Computed values

* Ge(TeO3)2 (P21/c), temperature: 300: DFT-PBEsol lattice thermal conductivity κ_l parallel to c at T = 300 K from Boltzmann transport calculations with the PBEsol functional 4.92 W/m·K
* Mg2CdSe3 (Cc), temperature: 300: DFT-PBEsol lattice thermal conductivity κ_l parallel to c at T = 300 K from Boltzmann transport calculations with the PBEsol functional 4.89 W/m·K
* Ag2InAlSe4 (I-4), temperature: 300: DFT-PBEsol lattice thermal conductivity κ_l parallel to c at T = 300 K from Boltzmann transport calculations with the PBEsol functional 0.81 W/m·K
* chalcopyrite ZnSnP2, temperature: 300: DFT-PBEsol lattice thermal conductivity κ_l parallel to c at T = 300 K from Boltzmann transport calculations with the PBEsol functional 39.93 W/m·K [experiment: thermal conductivity 4.2 W/(m K) (polycrystal, 300 K, flash thermal diffusivity)]